Calculated properties

Q: What does DFT (PBEsol) give for Mg13Cu15Be5 [P3m1]?
A: The theoretical bandgap is 0.0 eV.

Q: What does hybrid DFT (HSE06) give for Y7Ir16SbO48 [P-31m]?
A: The theoretical bandgap is 0.6 eV.

Task: estimate the r2SCANh result for NaBiO₃ [R3c].
Answer: theoretical bandgap 1.4 eV
In the lab, NaBiO3 (R-3) shows a band gap of 2.6 eV.

Q: What does DFT (r2SCAN) give for VW [Cmmm]?
A: The theoretical bandgap is 0.0 eV.